First-principles data

At the DFT (LDA) level, molybdenum(IV) telluride (P-6m2) (remark: doubtful) shows a CBM effective mass of 0.61 m0. At the r2SCAN+D3(BJ) level, rhombohedral dibismuth tritelluride (R-3m) shows a V/N of 35.0 Å³ per atom. As measured, it has a volume of 33.87 Å³/atom (diffraction). At the OFR2 level, LuVO3 (Pnma) shows a calculated band gap E_g of 0.00 eV. At the DFT-PBEsol level, a (001)-oriented surface of C3Ti2V2 (C2/m) (14.8 Å thick) shows an average nearest-neighbor distance of 2.002 Å, a geometric slab thickness excluding atomic radii of 13.14 Å and a smallest interatomic separation of 1.899 Å. According to HSE06+D3(BJ), AtBi (C2/m) has a calculated width of the largest electronic gap close to E_F of 0.787 eV and a calculated HOMO-LUMO gap of 0.787 eV. According to rVV10, Mo3Se8Ta (Pm) has a density of electronic states g(E) within roughly 0.4 eV on either side of the Fermi level of 0.363 states/eV per atom. According to DFT-r2SCAN, a (010)-oriented surface of Al7Co2Fe2 (C2/m) (7.4 Å thick) has a net magnetization of 0.57 μB per atom. According to r2SCAN+SOC, a (110)-oriented surface of Al2MgPdPt2Zr3 (Amm2) (6.9 Å thick) has a calculated band gap E_g of 0.00 eV. At the DFT-PBEsol level, IrRu3S8 (R-3) shows a v_L (polycrystal) of 7.210 km s⁻¹, a speed of sound (shear waves, polycrystal) of 4.299 km s⁻¹ and an elastic-constant Debye temperature T_D of 579.9 K. According to PET-OMat-S+D3(BJ) (machine-learned potential), the Ga_Al defect in AlAsCdSe (R3m) (sublattice concentration 1/7) has a ΔE_sub of 0.35 eV. At the DFT-HSE06 level, a (010)-oriented surface of GeLaPtSi (P2_1/m) (13.0 Å thick) (remark: doubtful: it includes the strain energy of another functional's geometry) shows a specific surface energy of 1.19 J/m^2. According to vdW-DF2, the Zr_Y defect (site 2 of 2) in Pt12ScY3 (P4/mmm) (sublattice concentration 1/6) has a density of electronic states g(E) within roughly 0.4 eV on either side of the Fermi level of 0.605 states/eV per atom. At the DFT-HSE06 level, the neutral Vac_N defect (site 3 of 5) in ordered In0.8Ga0.2N (R3m) (30-site supercell, all Δμ = 0 relative to the elemental phases) (remark: doubtful: it includes the strain energy of another functional's geometry) shows a formation enthalpy of 1.80 eV. According to DFT-r2SCAN, the neutral Vac_Ni defect (site 2 of 5) in CrCuNi14 (P4/mmm) (32-site supercell, all Δμ = 0 relative to the elemental phases) (remark: doubtful) has a formation enthalpy of 1.38 eV. According to r2SCAN0, AlAs2Ga3NP (Cm) has a formation energy referenced to the I-42m phases of Ga4NPAs2 and Al4NPAs2 of -1.338 meV per atom. According to DFT-PBEsol, the N_S defect (next to 2 Cd and 2 Hg) in Cd2HgS4Zn (P-4m2) (sublattice concentration 1/16) has a ΔE_sub of 3.35 eV. At the r2SCAN+rVV10 level, a (010)-oriented surface of sodium metagallate (Pna2_1) (7.2 Å thick) shows a calculated band gap E_g of 2.98 eV. According to DFT-HSE06, a (010)-oriented surface of Cd3CsLiO4 (Cm) (3.7 Å thick) has a calculated lowest direct band-gap energy E_dir of 2.630 eV. At the DFT-r2SCAN level, Ni3CoPt2 (Pm) shows a mass per unit volume of 13.91 g/cm3, an average nearest-neighbor distance of 2.523 Å, an a of 6.344 Å, a b of 2.645 Å, a c of 8.897 Å and a conventional unit-cell parameter β of 90.59 degrees. At the DFT-r2SCAN level, B3Fe2 (P6_3/mmc) shows an a of 2.749 Å and a c of 11.82 Å. At the DFT-PBEsol level, the Cu_Ge defect in iron digermanide (I4/mcm) (sublattice concentration 1/16) shows a ΔE_sub of 0.75 eV. At the MS-PBEl level, alpha-dimagnesium tricarbide shows a formation energy of 0.12 eV per atom. As measured, Mg2C3 (Pnnm) has a formation enthalpy of 79.5 kJ/mol (298 K). At the DFT-r2SCAN level, a (010)-oriented surface of As4B2In3P (Imm2) (7.6 Å thick) shows a density of electronic states g(E) within roughly 0.2 eV on either side of the Fermi level of 0.132 states/eV per atom. According to DFT-r2SCAN, Y2Pd3CuGa4 (P-4m2) has an a of 4.115 Å and a c of 10.65 Å.